MACE-MPA-0 (machine-learned potential) predicts that SrMo3W3S8 in P1 has a cell volume per atom of 19.2 Å^3/atom.
r2SCAN+rVV10 gives NiAuSn6 in R-3 a cell volume per atom of 23.6 Å^3/atom.
PET-MAD-S 1.6 (machine-learned potential) predicts that LiAlS2 in I-42d has a cell volume per atom of 19.9 Å^3/atom.
DFT-r2SCAN predicts that orthorhombic BaO8Sn2Sr3 in Amm2 has a cell volume per atom of 15.3 Å^3/atom.
PET-OMat-S (machine-learned potential) gives rhombohedral CdK4P2 in R-3m a cell volume per atom of 36.8 Å^3/atom.
DFT-PBEsol predicts that AuSbTe in C2/c (remark: doubtful: it relaxed to a cell whose proportions differ from the given one's by over 8%) has a cell volume per atom of 25.9 Å^3/atom.
SevenNet-l3i5 (machine-learned potential) gives FeSi4As4 in P1 a cell volume per atom of 18.4 Å^3/atom.
DFT-PBEsol gives hexagonal HfSiTi in P-62m a cell volume per atom of 16.8 Å^3/atom.
DFT-HSE06 predicts that chalcopyrite GeSb2Zn has a cell volume per atom of 28.6 Å^3/atom.
DFT-r2SCAN gives orthorhombic GaMg2N4Sb in Pmc21 a cell volume per atom of 12.9 Å^3/atom.
DFT-r2SCAN predicts that Ti2PtSi2 in P4/mbm has a cell volume per atom of 14.7 Å^3/atom.
GAM predicts that Ba2Mg2P2O in I4/mmm has a cell volume per atom of 23.3 Å^3/atom.
DFT-PBEsol predicts that bcc elemental sodium has a cell volume per atom of 36.3 Å^3/atom. Experiment gives it a volume of 37.71 Å³/atom (5 K, diffraction).
DFT-PBEsol gives tetragonal FePPd in P4/nmm a cell volume per atom of 12.3 Å^3/atom.
PBEsol+D3 predicts that GaBN2 in P-4m2 has a cell volume per atom of 8.5 Å^3/atom.
DFT-PBEsol predicts that NiPt3Si4 in Pm has a cell volume per atom of 14.1 Å^3/atom.
PET-OMAD-S (machine-learned potential) predicts that tetragonal AuGaMg2Sr in I4mm has a cell volume per atom of 23.4 Å^3/atom.
DFT-r2SCAN predicts that Hf4NbC2N3 in Cm has a cell volume per atom of 11.8 Å^3/atom.
DFT-HSE06 gives orthorhombic Co2MgSi in Immm a cell volume per atom of 11.1 Å^3/atom.
DFT-HSE06 predicts that tetragonal Al12AuPtSr2 in I4/mmm has a cell volume per atom of 20.2 Å^3/atom.
DFT-PBEsol predicts that ZrTiMoPd in F-43m has a cell volume per atom of 16.5 Å^3/atom.
DFT-r2SCAN gives HfAg4Au4 in Cm a cell volume per atom of 17.9 Å^3/atom.
DFT-PBEsol gives Ti2CSb in P63/mmc a cell volume per atom of 14.5 Å^3/atom.
SevenNet-l3i5 (machine-learned potential) predicts that Rb4AlIn2GaAs4O2 in P1 has a cell volume per atom of 27.8 Å^3/atom.
DFT-HSE06 gives rhombohedral K2MoO8PbW in R3m a cell volume per atom of 17.2 Å^3/atom.
DFT-r2SCAN gives tetragonal Al2Ru3Ta in P4/mmm a cell volume per atom of 14.2 Å^3/atom.
DFT-r2SCAN predicts that hexagonal Ag2Au3In3 in P63/mcm has a cell volume per atom of 20.5 Å^3/atom.
DFT-r2SCAN gives hexagonal PSbZr2 in P63/mmc a cell volume per atom of 21.3 Å^3/atom.
MS1 predicts that K2AuBr5 in I4mm has a cell volume per atom of 34.8 Å^3/atom.
DFT-HSE06 predicts that monoclinic AlCu2InS2Se2 in C2 has a cell volume per atom of 21.7 Å^3/atom.
DFT-r2SCAN predicts that Y3AuZn2 in P4/mmm has a cell volume per atom of 22.7 Å^3/atom.
r2SCAN+D3(BJ) gives Zr4InC2S in P-6m2 a cell volume per atom of 16.7 Å^3/atom.